Relaxed structures from a DFT study of interstitial Ni in MgAl2O4 (Fd-3m)

They can include metastable forms and reference structures, such as a clean host or a free molecule. Learned potentials proposed many of the starting structures, and made any amorphous part.

A periodic cell (Al24Mg12NiO48, charge +4, atomic moments summing to 1.9 μB), relaxed in r2SCAN with forces of up to 0.19 eV/Å left:
85
Lattice="-8.0847 -4.0424 4.0424 -4.0424 4.0424 8.0847 -4.0424 8.0847 -4.0424" pbc="T T T"
Al -4.035 6.096 -1.988
Al -6.009 8.091 -2.04
O -5.983 6.223 -1.834
O -9.999 3.935 -0.062
O -4.24 6.269 -0.085
O -5.937 8.253 -0.061
Al -1.956 2.01 -0.021
Al -6.058 5.965 0.029
O -3.865 1.914 0.145
Al -8.094 4.026 0.067
O -6.177 4.129 0.144
O -7.93 6.121 0.176
Mg -7.823 8.362 0.488
Mg -7.047 1.04 1.052
Mg -11.104 5.089 1.09
O -7.949 4.169 1.938
O -6.137 5.942 1.934
O -3.895 0.125 2
O -10.198 1.926 2.011
O -2.09 1.935 2.046
Al -4.034 2.032 1.999
Al -10.064 0.033 2.078
O -4.035 3.938 2.149
Al -6.031 4.046 2.058
Al -8.047 6.036 2.144
Al -10.089 8.093 2.147
O -8.139 -0.101 2.182
O -5.887 2.147 2.179
O -12.226 3.95 2.17
O -9.957 6.18 2.219
O -8.183 7.947 2.278
Mg -5.102 -1.121 2.911
Mg -9.048 3.052 3.082
Mg -5.057 7.112 3.052
O -8.123 -1.893 3.942
Al -7.965 0.005 4.046
O -3.976 2.132 3.953
O -5.894 3.926 3.958
O -8.151 6.166 4.027
O -9.966 7.981 4.028
O -9.929 -0.117 4.12
Al -6.054 2.054 4.08
Al -12.076 4.063 4.06
Al -4.046 4.068 4.085
Ni -14.049 6.082 4.144
Al -10.045 6.094 4.1
Al -8.038 8.093 4.139
O -5.944 0.133 4.188
O -7.901 1.907 4.164
O -10.202 4.176 4.188
O -12.107 5.959 4.229
O -6.137 8.216 4.226
O -7.942 10.004 4.224
Mg -11.22 1.132 4.956
Mg -7.009 5.051 5.111
Mg -11.123 9.095 5.094
O -7.85 0.139 5.936
O -6.104 1.935 5.979
O -11.96 4.159 5.985
O -3.917 4.171 5.963
O -10.202 5.98 5.982
Al -7.985 2.055 6.086
Al -10.063 4.081 6.083
O -13.996 6.192 6.11
Al -14.159 8.091 6.144
O -7.934 8.232 6.056
O -9.939 1.972 6.214
O -8.181 3.926 6.187
Al -12.059 6.072 6.173
O -5.912 6.219 6.212
Mg -9.636 -0.249 6.319
O -12.242 7.994 6.259
Mg -4.977 3.027 7.108
Mg -9.057 7.066 7.108
O -8.179 2.157 8.009
O -9.963 3.969 7.983
O -12.252 6.168 8.027
Al -10.082 2.129 8.094
Al -8.035 4.057 8.104
O -10.167 -0.123 8.22
O -11.953 1.898 8.171
O -6.126 4.177 8.227
Al -14.142 6.06 8.186
O -10.207 1.85 9.923
Al -12.111 2.025 10.111

A periodic cell (Al24Mg12NiO48, charge +3, net moment 1 μB), relaxed in HSE06 with forces of up to 0.12 eV/Å left:
85
Lattice="-8.0847 -4.0424 4.0424 -4.0424 4.0424 8.0847 -4.0424 8.0847 -4.0424" pbc="T T T"
Al -4.056 6.069 -1.998
Al -6.054 8.06 -2.022
O -5.971 6.193 -1.866
O -10.005 3.979 -0.088
O -4.192 6.226 -0.074
Al -2.034 2.004 0.003
Al -8.101 4.023 0.017
Al -6.057 6.025 0.026
O -6.113 8.021 -0.033
O -6.201 4.158 0.111
O -7.996 6.054 0.117
O -3.951 1.84 0.155
Ni -7.995 8.19 0.172
Mg -6.255 9.955 0.385
Mg -7.074 1.002 1.013
Mg -11.141 5.05 1.051
O -10.241 1.914 1.939
O -7.995 4.173 1.904
O -6.195 5.942 1.907
O -2.138 1.903 1.992
Al -4.074 2.057 2.006
Al -6.081 4.046 2.015
O -8.184 7.975 2.003
Al -10.083 8.112 2.033
O -8.193 -0.137 2.131
O -5.949 2.128 2.138
O -4.166 3.92 2.127
Al -8.096 6.038 2.054
O -12.282 3.956 2.196
O -10.024 6.198 2.153
O -3.928 0.114 2.255
Mg -5.212 -1.26 2.868
Mg -9.1 3.038 3.02
Mg -5.102 7.122 2.991
O -8.196 -1.903 3.931
O -10.041 -0.131 3.95
O -5.958 3.932 3.919
O -8.193 6.237 3.915
O -9.982 8.01 3.903
Al -8.189 0.004 3.983
Al -6.072 2.069 4.031
O -4.12 2.108 3.951
Al -4.08 4.087 4.027
Al -10.095 6.099 4.042
O -7.94 1.87 4.08
Al -12.068 4.046 4.071
O -10.215 4.199 4.138
Al -8.07 8.127 4.082
O -5.86 0.116 4.15
O -12.174 5.974 4.164
O -6.191 8.208 4.175
O -7.989 10.013 4.183
Mg -7.073 5.086 5.01
Mg -11.159 1.026 5.051
Mg -11.099 9.108 5.062
O -7.881 0.146 5.813
O -6.176 1.932 5.92
O -3.968 4.147 5.928
O -10.231 5.986 5.928
Al -8.062 2.043 6.002
Al -10.115 4.058 6.044
O -12.003 4.179 5.952
O -8 8.205 5.985
O -9.97 2.116 6.135
O -8.2 3.938 6.107
Al -12.106 6.097 6.134
Al -14.177 8.078 6.107
Al -6.1 8.087 6.062
O -14.016 6.212 6.243
O -5.982 6.167 6.189
O -12.246 8.026 6.203
Mg -8.961 -0.885 6.88
Mg -5.05 3.016 7.064
Mg -9.105 7.063 7.097
Al -10.133 2.004 8.009
O -8.205 2.124 7.953
O -9.972 3.924 7.966
Al -8.093 4.022 7.951
O -12.236 6.186 8.011
O -12.037 1.906 8.123
Al -14.163 6.072 8.109
O -10.223 -0.05 8.157
O -6.231 4.126 8.243
O -10.306 1.823 9.86
Al -12.19 1.995 10.059

A periodic cell (Al24Mg12NiO48, charge +2, net moment 2 μB), relaxed in HSE06 with forces of up to 0.12 eV/Å left:
85
Lattice="-8.0847 -4.0424 4.0424 -4.0424 4.0424 8.0847 -4.0424 8.0847 -4.0424" pbc="T T T"
Al -6.045 8.058 -2.051
Al -2.032 4.042 -2.02
Al -4.041 6.057 -2.007
O -5.958 6.185 -1.881
O -10.002 3.965 -0.091
O -4.175 6.196 -0.085
O -6.011 8.012 -0.084
Al -2.011 2.012 -0.012
Al -8.104 4.039 0.018
Al -6.054 6.045 0.018
O -3.924 1.887 0.121
O -6.204 4.168 0.108
O -8.001 6.08 0.118
Ni -7.97 8.2 0.26
Mg -6.247 9.929 0.371
Mg -7.077 1.007 1.005
Mg -11.131 5.045 1.038
O -10.223 1.91 1.934
O -7.995 4.181 1.904
O -6.195 5.945 1.911
O -3.941 0.09 1.998
O -2.125 1.903 1.992
Al -4.066 2.033 1.977
Al -6.077 4.047 2.013
O -8.176 -0.14 2.116
O -5.948 2.133 2.121
O -4.159 3.912 2.121
Al -8.104 6.053 2.079
O -8.217 7.959 2.148
Al -10.091 8.101 2.052
O -12.255 3.935 2.168
O -10.039 6.181 2.166
Mg -5.198 -1.173 2.843
Mg -9.108 3.048 3.027
Mg -5.09 7.105 3.004
O -8.18 -1.914 3.923
O -9.986 -0.129 3.942
O -4.123 2.075 3.926
O -5.95 3.92 3.92
O -10.017 7.983 3.941
Al -8.081 0.002 3.984
Al -6.082 2.043 4.024
Al -4.072 4.064 4.02
O -8.208 6.185 3.955
O -6.034 0.1 4.119
O -7.953 1.905 4.099
Al -12.101 4.032 4.063
Al -10.108 6.086 4.058
Al -8.075 8.104 4.054
O -10.232 4.187 4.154
O -12.169 5.974 4.169
O -6.178 8.198 4.176
O -7.982 10.003 4.182
Mg -11.13 1.005 5.038
Mg -7.071 5.055 5.045
Mg -11.11 9.104 5.072
O -7.892 0.168 5.845
O -6.169 1.924 5.922
O -3.953 4.137 5.92
O -10.238 5.973 5.947
Al -8.064 2.054 6.022
O -12.008 4.17 5.96
O -7.981 8.198 5.974
O -9.98 2.112 6.144
Al -10.111 4.049 6.063
Al -12.107 6.086 6.134
Al -14.167 8.072 6.106
O -8.201 3.938 6.162
O -14.016 6.199 6.236
O -5.959 6.167 6.175
O -12.246 8.017 6.207
Mg -8.954 -0.889 6.884
Mg -5.035 3.006 7.059
Mg -9.102 7.076 7.083
Al -10.123 2.002 8.015
O -8.206 2.11 7.96
O -9.986 3.918 7.975
O -12.238 6.19 8.008
O -12.022 1.887 8.13
Al -8.086 4.024 8.061
Al -14.162 6.059 8.107
O -10.219 -0.062 8.161
O -6.18 4.143 8.208
O -10.284 1.819 9.874
Al -12.172 1.993 10.063

A periodic cell (Al24Mg12NiO48, charge +1, net moment 1 μB), relaxed in HSE06:
85
Lattice="-8.0847 -4.0424 4.0424 -4.0424 4.0424 8.0847 -4.0424 8.0847 -4.0424" pbc="T T T"
Al -4.064 6.049 -2.013
O -5.981 6.172 -1.897
O -10.017 3.928 -0.086
O -4.197 6.179 -0.099
O -6.005 7.997 -0.13
Al -1.996 2.021 -0.028
Al -8.105 4.029 0.025
Al -6.106 6.047 0.012
O -3.902 1.919 0.085
O -6.195 4.143 0.111
O -8.018 5.924 0.122
Mg -6.215 9.962 0.333
Ni -7.839 8.445 0.574
Mg -7.068 1.003 0.999
Mg -11.142 5.031 1.016
O -3.934 0.105 1.852
O -10.241 1.899 1.93
O -7.991 4.138 1.929
O -6.208 5.94 1.917
Al -2.027 -0.028 1.981
O -2.113 1.918 1.973
Al -4.058 2.036 1.953
Al -6.074 4.044 2.004
Al -10.112 8.081 2.05
O -8.18 -0.123 2.108
O -5.946 2.135 2.104
O -12.262 3.919 2.141
O -4.16 3.944 2.096
Al -8.125 6.01 2.071
O -10.074 6.15 2.17
O -8.27 7.856 2.269
Mg -5.058 -1.053 2.964
Mg -9.129 3.037 3.031
Mg -5.095 7.089 3.01
O -4.116 2.151 3.844
O -8.176 -1.902 3.923
O -9.973 -0.115 3.934
O -5.935 3.929 3.916
Al -8.057 0.02 3.98
Al -6.067 2.034 4.011
Al -12.142 4.012 4.046
Al -4.055 4.076 4.001
O -8.241 6.127 3.987
O -10.064 7.952 3.96
O -6.127 0.116 4.123
O -7.957 1.933 4.106
Al -10.13 6.06 4.06
Al -8.103 8.059 4.089
O -10.269 4.164 4.151
O -12.184 5.962 4.156
O -6.189 8.179 4.178
O -8 9.975 4.178
Mg -11.128 1.016 5.02
Mg -7.057 5.044 5.052
Mg -11.141 9.1 5.07
O -7.906 0.191 5.855
O -6.147 1.925 5.921
O -3.917 4.16 5.92
O -10.261 5.953 5.949
Al -8.059 2.066 6.016
O -12.033 4.155 5.952
O -7.989 8.184 5.979
O -9.983 2.117 6.145
Al -10.125 4.036 6.057
Al -12.125 6.07 6.133
Al -14.142 8.102 6.117
Al -6.068 8.082 6.064
O -8.201 3.941 6.156
O -14.024 6.204 6.225
O -5.934 6.171 6.16
O -12.242 7.985 6.203
Mg -8.95 -0.881 6.872
Mg -5.01 3.012 7.047
Mg -9.119 7.066 7.072
O -8.193 2.116 7.937
Al -10.093 2.022 8.043
O -9.988 3.93 7.951
O -12.251 6.168 8.006
O -11.99 1.903 8.149
Al -8.075 4.039 8.052
Al -14.181 6.042 8.095
O -10.19 -0.024 8.163
O -6.148 4.161 8.176
O -10.209 1.882 9.936
Al -12.125 2.017 10.077

A periodic cell (Al24Mg12NiO48), relaxed in HSE06 with forces of up to 0.13 eV/Å left:
85
Lattice="-8.0847 -4.0424 4.0424 -4.0424 4.0424 8.0847 -4.0424 8.0847 -4.0424" pbc="T T T"
Al -4.028 6.067 -2.044
O -5.932 6.171 -1.937
O -9.966 3.952 -0.092
O -4.122 6.172 -0.135
O -5.902 7.957 -0.144
Al -2.036 1.98 -0.038
Al -8.056 4.047 0.012
Al -6.034 6.073 -0.024
O -3.939 1.897 0.096
O -6.142 4.177 0.094
O -7.935 5.939 0.121
Mg -7.058 1.011 1.037
Mg -11.1 5.101 0.99
Mg -6.839 9.042 1.122
O -3.902 0.067 1.849
O -2.098 1.874 1.833
O -10.207 1.909 1.902
O -7.937 4.169 1.934
O -6.143 5.973 1.898
Al -1.995 -0.011 1.972
Al -4.009 2.008 2.019
Al -6.008 4.096 1.975
Al -8.07 6.069 2.036
O -8.192 -0.128 2.136
O -5.977 2.227 2.109
O -12.205 3.932 2.106
O -4.127 3.944 2.119
Al -10.177 8.033 2.055
O -9.98 6.13 2.203
O -8.136 7.951 2.17
Mg -5.006 -1.145 2.943
Mg -9.146 3.072 2.993
Mg -5.026 7.065 3.05
O -8.257 -1.979 3.898
O -10.008 -0.138 3.911
O -3.72 2.201 3.883
O -5.928 3.999 3.939
O -9.989 7.976 3.929
Al -6.352 2.275 3.999
Al -12.104 4.041 4.024
Al -3.963 4.034 4.032
O -8.187 6.177 3.958
Al -8.063 8.086 4.046
Al -8.12 -0.088 4.053
O -8.079 1.881 4.131
Al -10.096 6.056 4.065
O -6.145 8.206 4.147
O -7.957 9.997 4.133
O -6.294 -0.311 4.233
Ni -4.866 0.818 4.169
O -10.218 4.15 4.173
O -12.016 5.955 4.168
Mg -11.1 1.006 5.028
Mg -11.11 9.099 5.033
Mg -7.095 5.073 5.081
O -3.915 4.125 5.935
O -7.964 8.198 5.941
O -8.047 0.083 5.974
O -6.303 1.922 5.965
O -12.026 4.165 5.957
O -10.204 5.957 5.963
Al -8.156 1.98 6.102
Al -10.121 4.042 6.074
Al -12.088 6.084 6.085
O -5.962 6.178 6.146
Al -14.126 8.089 6.069
O -10.028 2.135 6.181
O -8.224 3.914 6.155
O -13.969 6.21 6.226
O -12.206 7.998 6.191
Mg -5.054 2.991 7.026
Mg -9.16 -1.064 7.094
Mg -9.079 7.083 7.071
O -8.221 2.132 7.987
O -10.004 3.933 7.977
O -12.202 6.191 8
Al -10.113 2.028 8.092
Al -8.08 4.029 8.061
O -6.179 4.117 8.135
Al -14.122 6.081 8.104
O -10.16 0.155 8.205
O -12.008 1.894 8.195
O -10.243 1.885 9.982
Al -12.14 1.995 10.098
Al -14.138 4.04 10.093

A periodic cell (Al24Mg12NiO48, charge -1, net moment 1 μB), relaxed in HSE06:
85
Lattice="-8.0847 -4.0424 4.0424 -4.0424 4.0424 8.0847 -4.0424 8.0847 -4.0424" pbc="T T T"
Al -4.012 6.065 -2.074
O -5.917 6.164 -1.975
O -4.108 6.163 -0.168
O -5.868 7.939 -0.202
Al -2.048 1.953 -0.085
O -9.956 3.962 -0.103
Al -6.03 6.07 -0.066
Al -8.05 4.069 -0.021
O -3.933 1.89 0.069
O -6.135 4.178 0.05
O -7.936 5.958 0.099
Mg -7.089 1.012 1.005
Mg -11.104 5.124 0.952
Mg -6.762 9.063 1.023
O -2.06 1.841 1.758
O -6.103 5.959 1.846
Al -1.979 -0.025 1.923
O -3.908 0.106 1.877
O -10.191 1.915 1.885
Al -5.978 4.107 1.927
O -7.92 4.16 1.898
Al -3.952 2.005 2.017
O -5.931 2.198 2.028
Al -8.04 6.077 2.011
O -8.2 -0.111 2.137
O -12.179 3.924 2.069
O -4.113 3.952 2.082
O -9.977 6.102 2.213
O -7.956 7.918 2.166
Mg -9.121 3.068 2.985
Mg -5.036 7.062 3.026
Mg -5.045 -0.919 3.105
Al -6.301 2.218 3.819
O -3.518 2.256 3.785
O -8.297 -1.998 3.869
O -10.04 -0.137 3.877
O -5.922 4.002 3.852
O -8.153 6.142 3.938
Al -12.089 4.031 3.989
Al -3.948 4.021 4.038
O -9.982 7.879 3.975
Al -8.042 8.072 4.006
Al -8.179 -0.096 4.066
O -12.02 5.943 4.146
Al -10.06 6.015 4.076
O -7.933 9.985 4.121
O -8.05 1.89 4.154
O -10.209 4.132 4.164
O -6.111 8.211 4.152
O -6.42 -0.348 4.334
Ni -4.944 1.04 4.947
Mg -11.087 1.018 5.016
Mg -11.108 9.126 4.971
Mg -7.071 5.019 5.054
O -12.033 4.164 5.932
O -3.908 4.155 5.941
O -7.953 8.193 5.91
O -8.233 0.039 6.005
O -10.203 5.932 5.958
Al -8.185 1.977 6.139
Al -10.126 4.031 6.075
Al -12.088 6.096 6.061
O -5.969 6.172 6.111
Al -6.404 -0.154 6.199
O -10.051 2.152 6.189
O -8.224 3.909 6.159
O -13.954 6.234 6.202
O -12.185 8.01 6.168
O -6.422 1.722 6.366
Mg -5.047 2.931 6.963
Mg -9.066 7.076 7.04
Mg -9.318 -1.119 7.159
O -8.295 2.172 8.042
O -10.028 3.965 7.966
O -12.198 6.206 7.976
Al -10.13 2.073 8.144
Al -8.094 4.032 8.073
O -6.191 4.085 8.103
Al -14.114 6.085 8.076
O -12.013 1.917 8.202
O -10.14 0.231 8.252
Al -10.067 0.063 10.123
Al -12.132 2.008 10.099
O -10.23 1.968 10.051
Al -14.136 4.038 10.074

A periodic cell (Al24Mg12NiO48, charge -2), relaxed in HSE06:
85
Lattice="-8.0847 -4.0424 4.0424 -4.0424 4.0424 8.0847 -4.0424 8.0847 -4.0424" pbc="T T T"
Al -4.006 6.093 -2.087
O -5.917 6.179 -1.989
O -4.123 6.19 -0.184
O -5.89 7.972 -0.21
Al -2.053 1.929 -0.142
O -9.956 3.979 -0.118
Al -6.047 6.095 -0.073
O -3.931 1.899 0.023
Al -8.048 4.082 -0.041
O -6.141 4.184 0.032
O -7.945 5.96 0.105
Mg -11.08 5.208 0.915
Mg -6.933 9.152 0.933
Mg -7.09 1.046 1.009
O -2.022 1.823 1.673
O -6.101 5.947 1.841
Al -1.969 -0.018 1.883
O -3.896 0.136 1.856
O -10.179 1.94 1.887
O -7.902 4.139 1.897
Al -5.97 4.1 1.915
Al -3.908 2.037 1.96
O -5.885 2.194 2.032
O -12.171 3.947 2.048
O -4.121 3.999 2.012
Al -8.032 6.059 2.031
O -8.184 -0.086 2.152
O -7.903 7.87 2.219
O -9.952 6.022 2.292
Al -10.566 7.82 2.265
Mg -9.078 3.049 3.013
Mg -5.067 7.089 3.001
Mg -5.044 -0.813 3.18
O -3.325 2.405 3.631
O -8.341 -2.032 3.816
O -5.868 3.977 3.844
O -10.041 -0.122 3.859
Al -6.163 2.161 3.856
Al -12.11 4.055 3.976
Al -3.908 4.071 4.003
O -8.115 6.1 3.976
Al -8.033 8.057 4.025
Al -8.19 -0.122 4.088
O -12.021 5.95 4.133
Al -10.018 5.961 4.121
O -9.961 7.798 4.051
O -7.932 9.988 4.121
O -7.979 1.863 4.185
O -10.208 4.096 4.185
O -6.095 8.233 4.165
O -6.506 -0.592 4.458
Mg -11.089 9.158 4.898
Mg -11.078 1.053 4.983
Mg -7.028 4.971 5.056
Ni -5.073 0.86 5.166
O -12.041 4.169 5.923
O -3.9 4.176 5.908
O -7.941 8.214 5.917
O -8.322 0.012 6.034
O -10.208 5.908 5.976
Al -12.11 6.103 6.037
Al -10.141 4.02 6.083
O -5.974 6.196 6.07
O -12.173 8.025 6.149
Al -8.198 1.953 6.169
O -10.059 2.16 6.194
O -8.218 3.889 6.15
O -13.973 6.24 6.169
O -6.501 1.598 6.6
Mg -5.036 2.857 6.866
Mg -9.076 7.094 7.013
Mg -9.433 -1.146 7.186
O -10.042 4 7.961
O -6.197 4.06 8.039
O -12.207 6.218 7.96
O -8.336 2.219 8.081
Al -8.093 4.039 8.063
Al -14.124 6.1 8.054
O -12.016 1.959 8.188
Al -10.136 2.125 8.176
O -10.105 0.311 8.275
Al -10.058 0.099 10.117
Al -12.131 2.023 10.086
O -10.237 2.024 10.078
Al -14.125 4.063 10.071

A periodic cell (Al24Mg12NiO48, charge +2, net moment 2 μB), relaxed in DD-RSH-CAM with forces of up to 0.24 eV/Å left:
85
Lattice="-8.0847 -4.0424 4.0424 -4.0424 4.0424 8.0847 -4.0424 8.0847 -4.0424" pbc="T T T"
Al -6.042 8.06 -2.053
Al -4.041 6.057 -2.012
O -5.955 6.192 -1.879
O -9.997 3.963 -0.096
O -4.179 6.201 -0.092
O -6.014 8.023 -0.092
Al -2.013 2.013 -0.016
Al -8.103 4.041 0.017
Al -6.053 6.049 0.017
O -3.921 1.885 0.127
O -6.207 4.177 0.112
O -7.998 6.087 0.12
Ni -7.972 8.199 0.271
Mg -6.237 9.94 0.377
Mg -7.079 1.01 1.006
Mg -11.131 5.043 1.036
O -10.226 1.907 1.925
O -7.991 4.182 1.899
O -6.199 5.943 1.905
O -3.939 0.093 2.006
O -2.128 1.901 1.99
Al -4.065 2.037 1.977
Al -6.076 4.049 2.013
O -8.179 -0.142 2.123
O -5.943 2.137 2.125
O -4.162 3.911 2.122
Al -8.107 6.046 2.083
Al -10.102 8.095 2.059
O -12.258 3.931 2.168
O -10.039 6.177 2.172
O -8.239 7.94 2.155
Mg -5.205 -1.177 2.839
Mg -9.108 3.045 3.025
Mg -5.09 7.104 3.003
O -8.186 -1.911 3.921
O -9.983 -0.131 3.936
O -4.114 2.073 3.919
O -5.943 3.915 3.916
O -10.019 7.975 3.943
Al -8.082 0.002 3.987
Al -6.079 2.043 4.025
Al -4.071 4.061 4.019
O -8.21 6.18 3.953
O -6.029 0.102 4.124
O -7.946 1.901 4.104
Al -12.104 4.032 4.06
Al -10.104 6.082 4.059
Al -8.079 8.098 4.051
O -10.239 4.188 4.157
O -12.17 5.969 4.172
O -6.183 8.201 4.176
O -7.978 9.996 4.181
Mg -11.13 1.007 5.036
Mg -7.071 5.052 5.048
Mg -11.109 9.105 5.073
O -7.897 0.164 5.847
O -6.173 1.916 5.919
O -3.947 4.141 5.917
O -10.24 5.969 5.944
Al -8.066 2.05 6.024
O -12.005 4.173 5.955
O -7.978 8.202 5.968
Al -10.111 4.048 6.062
Al -12.102 6.087 6.133
Al -14.164 8.08 6.106
Al -6.075 8.085 6.06
O -9.978 2.115 6.152
O -8.204 3.93 6.167
O -14 6.218 6.232
O -5.953 6.17 6.176
O -12.246 8.016 6.211
Mg -8.957 -0.891 6.886
Mg -5.034 3.004 7.056
Mg -9.102 7.079 7.081
Al -10.123 2.008 8.018
O -8.21 2.116 7.959
O -9.983 3.919 7.971
O -12.239 6.195 8.002
O -12.018 1.879 8.134
Al -8.087 4.026 8.063
Al -14.162 6.058 8.1
O -10.223 -0.062 8.165
O -6.185 4.148 8.213
O -10.285 1.821 9.873
Al -12.17 1.994 10.064

A periodic cell (Al24Mg12NiO48, charge +1, net moment 1 μB), relaxed in DD-RSH-CAM with forces of up to 0.14 eV/Å left:
85
Lattice="-8.0847 -4.0424 4.0424 -4.0424 4.0424 8.0847 -4.0424 8.0847 -4.0424" pbc="T T T"
Al -4.061 6.048 -2.019
O -5.975 6.176 -1.898
O -10.011 3.928 -0.092
O -4.193 6.182 -0.107
O -5.992 7.997 -0.14
Al -1.999 2.022 -0.031
Al -8.103 4.037 0.024
Al -6.097 6.048 0.009
O -3.901 1.917 0.095
O -6.196 4.148 0.115
O -8.008 5.932 0.125
Mg -6.221 9.953 0.338
Ni -7.837 8.439 0.562
Mg -7.071 1.006 1.001
Mg -11.14 5.031 1.014
O -3.928 0.109 1.86
O -10.24 1.896 1.921
O -7.989 4.144 1.924
O -6.21 5.939 1.91
Al -2.021 -0.027 1.981
O -2.117 1.915 1.971
Al -4.059 2.041 1.957
Al -6.074 4.047 2.004
O -8.182 -0.125 2.116
O -5.943 2.141 2.108
O -12.26 3.914 2.139
O -4.165 3.945 2.098
Al -8.125 6.01 2.075
Al -10.121 8.074 2.055
O -10.073 6.147 2.176
O -8.29 7.845 2.269
Mg -5.065 -1.055 2.965
Mg -9.126 3.036 3.029
Mg -5.094 7.09 3.008
O -4.117 2.159 3.841
O -8.182 -1.9 3.921
O -9.97 -0.118 3.927
O -5.934 3.928 3.913
Al -8.056 0.019 3.985
Al -6.068 2.037 4.011
Al -12.139 4.01 4.042
Al -4.059 4.075 4.001
O -8.244 6.126 3.987
O -10.066 7.944 3.961
O -6.127 0.122 4.129
O -7.953 1.929 4.113
Al -10.128 6.057 4.061
Al -8.105 8.057 4.079
O -10.271 4.165 4.156
O -12.189 5.955 4.16
O -6.193 8.184 4.178
O -7.994 9.972 4.176
Mg -11.126 1.015 5.021
Mg -7.061 5.042 5.055
Mg -11.139 9.099 5.071
O -7.91 0.185 5.86
O -6.15 1.918 5.918
O -12.028 4.159 5.947
O -3.914 4.163 5.919
O -10.264 5.95 5.946
Al -8.061 2.06 6.021
O -7.986 8.187 5.967
Al -10.124 4.037 6.059
Al -12.122 6.072 6.132
Al -14.141 8.104 6.117
Al -6.068 8.082 6.059
O -9.982 2.121 6.152
O -8.203 3.933 6.166
O -14.011 6.215 6.219
O -5.933 6.175 6.163
O -12.245 7.985 6.207
Mg -8.955 -0.885 6.876
Mg -5.014 3.012 7.047
Mg -9.116 7.069 7.071
O -8.199 2.12 7.939
O -9.987 3.928 7.95
Al -10.095 2.024 8.045
O -12.251 6.177 7.999
Al -8.077 4.04 8.06
Al -14.178 6.044 8.089
O -10.197 -0.03 8.167
O -11.988 1.896 8.154
O -6.154 4.166 8.183
O -10.214 1.879 9.933
Al -12.127 2.018 10.079

A periodic cell (Al24Mg12NiO48, charge -1, net moment 1 μB), relaxed in DD-RSH-CAM:
85
Lattice="-8.0847 -4.0424 4.0424 -4.0424 4.0424 8.0847 -4.0424 8.0847 -4.0424" pbc="T T T"
Al -4.005 6.083 -2.056
O -5.899 6.194 -1.966
O -4.102 6.185 -0.155
O -5.861 7.953 -0.182
Al -2.059 1.959 -0.075
O -9.966 3.979 -0.101
Al -6.04 6.103 -0.067
Al -8.06 4.095 -0.013
O -6.144 4.246 0.028
O -3.924 1.877 0.076
O -7.948 5.986 0.1
Mg -7.095 0.998 0.976
Mg -11.071 5.212 0.961
Mg -6.747 9.058 1.069
O -2.076 1.844 1.774
Al -1.965 -0.01 1.927
O -3.874 0.078 1.85
O -10.193 1.916 1.886
O -5.997 2.329 1.851
O -7.936 4.2 1.896
Al -5.978 4.154 1.896
O -6.124 5.997 1.858
Al -8.065 6.088 2.024
O -8.195 -0.133 2.14
Al -3.974 1.971 2.056
O -12.166 3.948 2.084
O -4.106 3.947 2.104
O -8.076 7.962 2.139
Al -10.399 7.943 2.199
O -9.954 6.081 2.312
Mg -5.096 -0.961 3.034
Mg -9.144 3.089 2.987
Mg -5.027 7.067 3.045
Al -6.368 2.196 3.615
O -8.33 -2.025 3.85
O -3.487 2.249 3.847
O -5.924 3.95 3.837
O -10.019 -0.146 3.884
Al -12.082 4.045 4.006
Al -3.941 4.018 4.026
O -8.131 6.185 3.956
O -9.98 7.899 4.008
Al -8.046 8.086 4.031
Al -8.147 -0.137 4.087
O -8.066 1.873 4.136
Al -10.053 6.026 4.122
O -6.128 8.225 4.149
O -7.931 9.989 4.133
O -10.206 4.142 4.203
O -12.018 5.946 4.185
O -6.426 -0.578 4.465
Ni -4.936 0.86 4.569
Mg -11.071 1.015 5.02
Mg -7.059 5.011 5.039
Mg -11.112 9.129 5.021
O -3.929 4.119 5.92
O -7.944 8.214 5.929
O -8.202 0.054 6.029
O -12.023 4.171 5.956
O -10.202 5.936 5.986
Al -8.138 1.97 6.126
Al -10.112 4.021 6.089
Al -12.088 6.1 6.084
O -5.976 6.175 6.104
O -10.024 2.147 6.193
O -8.209 3.9 6.162
O -13.96 6.238 6.226
O -12.202 8.012 6.185
O -6.352 1.716 6.273
Mg -5.067 2.95 7.02
Mg -9.063 7.088 7.075
Mg -9.303 -1.115 7.164
O -8.265 2.161 8.025
O -10.013 3.936 7.968
O -12.214 6.223 7.979
Al -10.113 2.051 8.123
Al -8.079 4.024 8.071
O -6.19 4.098 8.111
Al -14.116 6.105 8.093
O -12.013 1.899 8.201
O -10.143 0.227 8.253
O -10.26 1.932 10.027
Al -10.083 0.049 10.123
Al -12.156 1.988 10.092
Al -14.132 4.036 10.086
